DFT results

Q: What does r2SCAN give for trigonal ordered Mg0.5Cd0.5Te (P3m1, No. 156)?
A: The volume is 34.6 Å³ per atom.

Task: estimate the MACE-MPA-0 (machine-learned potential) result for Fe2CoNi (Pmmm).
Answer: volume 11.5 Å³ per atom

Task: estimate the PET-OMat-S+D3(BJ) (machine-learned potential) result for monoclinic CsBSe3 (P21/c, No. 14).
Answer: volume 28.4 Å³ per atom
As measured, it has a volume of 28.56 Å³/atom (diffraction).

Q: What does PBE give for tetragonal BiSc2O4Br (P4/mmm, No. 123)?
A: The volume is 18.8 Å³ per atom.

Task: estimate the AM05 result for NaLiTaNbO6 (R3).
Answer: volume 11.4 Å³ per atom

Q: What does PBE give for monoclinic Nb2Zr4C3N3 (Pm, No. 6)?
A: The volume is 12.2 Å³ per atom.

Task: estimate the LDA result for orthorhombic Sn2MgO5 (Cmcm, No. 63).
Answer: volume 12.7 Å³ per atom

Task: estimate the PET-OMat-S (machine-learned potential) result for orthorhombic NiRu3 (Pmmm, No. 47).
Answer: volume 13.1 Å³ per atom

Q: What does PBEsol give for cubic Mg (Im-3m, No. 229) (remark: doubtful)?
A: The volume is 22.4 Å³ per atom.
As measured, Mg (P63/mmc) has a volume of 23.79 Å³/atom (diffraction).

Task: estimate the PBE result for cubic NiAl3 (Pm-3m, No. 221).
Answer: volume 14.2 Å³ per atom

Q: What does PET-MAD-S 1.6 (machine-learned potential) give for double perovskite Cs2AgInF6 (Fm-3m)?
A: The volume is 18.6 Å³ per atom.

Q: What does PBEsol give for rhombohedral GaIn2ScN4 (R-3m, No. 166)?
A: The volume is 11.4 Å³ per atom.